Calculated properties

MACE-MPA-0 (machine-learned potential) run on rock-salt CsCl (Fm-3m) finished: volume = 43.7 Å³/atom [expt.: volume 43.24 Å³/atom (diffraction)]
r²SCAN run on ZnTe (F-43m) finished: volume = 28.6 Å³/atom [expt.: volume 28.22 Å³/atom (diffraction)]
PBEsol run on NiAs-type aluminum arsenide finished: volume = 18.1 Å³/atom [expt.: AlAs (F-43m): volume 22.67 Å³/atom (diffraction)]
r²SCAN+rVV10 run on Sc2CaHfO6 (R-3), pressurized to 3 GPa finished: volume = 12.9 Å³/atom